DFT results

Task: estimate the LDA result for β-NbNO.
Answer: computed energy gap 1.6 eV
Experimentally, NbNO (P21/c) has an optical gap of 2.1 eV (at an unstated temperature, on a film).

Q: What does r²SCAN give for Au6As2O6SeS (R3)?
A: The computed energy gap is 1.3 eV.